Computed values

PtAlSi (space group F-43m, no. 216) by PBE => density 8.33 g/cm³, energy above competing phases -32 meV/atom, cohesive energy 5.24 eV/atom, states at Fermi level 0.35 per eV per atom
CsBa2Au3 (space group P-3m1) by PBE => energy of formation -0.55 eV/atom
anhydrous calcium sulfate (CaSO4) (space group I41/a, no. 88) by r2SCAN => net moment 0.00 μB/atom
Sr2SiSe4 (space group P21, no. 4) by r2SCAN+rVV10 => calculated band gap 2.84 eV
KTeSe (space group I-42d, no. 122) by r2SCAN+rVV10 => volume 35.0 Å³/atom
CsThAu4 (space group P6/mmm, no. 191) by PBEsol => phonon-limited resistivity at 300 K along the best direction, with spin-orbit coupling 15.25 μΩ cm, ratio of the highest to the lowest resistivity by direction, with spin-orbit coupling 31.27, phonon-limited resistivity at 77 K by Ziman's formula, with spin-orbit coupling 5.13 μΩ cm, rise of the phonon-limited resistivity with temperature at 300 K, with spin-orbit coupling 0.34 % per K, Drude lifetime of the electrons at 300 K, with spin-orbit coupling 12.1 fs, plasma energy in PBEsol, with spin-orbit coupling 4.24 eV
YGaTe2 (space group R-3m, no. 166) by r2SCAN => density 5.47 g/cm³, energy above competing phases 100 meV/atom, cohesive energy 3.95 eV/atom
HgI4 (space group C2/c, no. 15) by r2SCAN+rVV10 => net moment 0.00 μB/atom
SrTl5 (space group P-62m, no. 189) by r2SCAN => calculated band gap 0.00 eV
YGe2 (space group P6/mmm, no. 191) by PBE => density 5.90 g/cm³, energy above competing phases 145 meV/atom, cohesive energy 4.39 eV/atom, states at Fermi level 0.48 per eV per atom
Y2Pt2Ge3As (space group Immm, no. 71) by r2SCAN => volume 19.4 Å³/atom
Ag2PbBr4 (space group I4/mmm), compare: mixture by PBEsol against the same mixture => energy in PBEsol above the mixture of its competing phases 44 meV per atom
ordered LiBa0.5Sr0.5Bi (space group P-3m1, no. 164) by r2SCAN+rVV10 => hole mass in the heaviest direction 0.63 mₑ, holes' distance to the next band at their edge 0.14 eV, electrons' least distance to the next band, among the states near their edge 0.71 eV, holes' least distance to the next band, among the states near their edge 0.06 eV, mean mass of the heavier carrier 0.39 mₑ, contrast between the electrons' and the holes' directions 23.9
Hg2AlPSe2 (space group Cc) by a calculation of effective masses (r2SCAN on HSE06's structure, without spin-orbit coupling) => mean hole mass 0.54 mₑ, density-of-states mass of the electrons 0.11 mₑ, electron mass in the lightest direction 0.10 mₑ, electron mass in the heaviest direction 0.12 mₑ, electrons' distance to the next band at their edge 0.96 eV, density-of-states mass of the holes 0.77 mₑ
AlSeBr (space group Pca21, no. 29) by r2SCAN+rVV10 => net moment 0.00 μB/atom
cubic zirconium trialuminide by r2SCAN => phonon-limited resistivity at 300 K along the best direction in r2SCAN 9.94 μΩ cm, ratio of the highest to the lowest resistivity by direction in r2SCAN 1, phonon-limited resistivity at 77 K by Ziman's formula in r2SCAN 1.02 μΩ cm, rise of the phonon-limited resistivity with temperature at 300 K in r2SCAN 0.39 % per K, Drude lifetime of the electrons at 300 K in r2SCAN 10.6 fs, plasma energy in r2SCAN 6.81 eV
Nd4Cu3Sb4As4 (space group P-42m, no. 111) by PBEsol, at 300 K with vibrations => volume at 300 K with vibrations by PBEsol 22.63 Å³ per atom
CsAu2Bi2 (space group I4/mmm, no. 139), wavelength: 1550, thickness: 10 by PBE => least plasma energy over polarisations 2.34 eV, reflectance at 1550 nm 61 %, plasmonic quality −ε1/ε2 at 1550 nm 0.00, lightness L* 74, redness a* 11, yellowness b* 5
ReBe2 (space group Fd-3m, no. 227) by PBEsol => net moment 0.00 μB/atom
Li4(BH4)Cl3 (space group P63mc, no. 186) by r2SCAN => volume 14.4 Å³/atom
LiRhF4 (space group P21/c) by HSE06 => calculated least direct gap 3.14 eV
Ta2WRu (space group P4/mmm, no. 123) by PBEsol => resistivity at 300 K of a square wire 8 nm wide 32.1 μΩ cm
HfRe2N (space group I4/mmm, no. 139) by r2SCAN => net moment 0.00 μB/atom
L12 TiIr3 (space group Pm-3m, no. 221) by r2SCAN => volume 14.3 Å³/atom; vs experiment: volume = 14.21 Å³/atom (diffraction)